| crystal | symmetry | system | functional | volume [Å³/atom] | measured |
|---|---|---|---|---|---|
| wolframite-type indium orthovanadate | P2/c | -3% biaxial strain in the (001) plane | BEEF-vdW | 11.1 | unstrained InVO4 (Cmcm): volume = 13.53 Å³/atom (diffraction) |
| GeC (germanium carbide) | R3m | - | GFN1-xTB (tight binding) | 12.4 | - |
| Nb2W | I4/mmm | - | DFT (LDA) | 16.4 | - |
| ordered Cd0.2Hg0.8Se | I-4 | - | DFT (r2SCAN) | 29.4 | - |
| ordered InAs0.8Sb0.2 | R3m | at 1.5 GPa | PET-OMAD-S (machine-learned potential) | 28.7 | - |
| VO2 (vanadium(IV) oxide) | P6_3mc | - | HSE06+D3(BJ) | 10.6 | VO2 (P21/c): volume = 9.84 Å³/atom (diffraction) |
| SrMgSi3 | I-4m2 | - | BEEF-vdW | 21.2 | - |
| C2F4 | P21/c | at 4 GPa | PBEsol+D3(BJ) | 10.2 | - |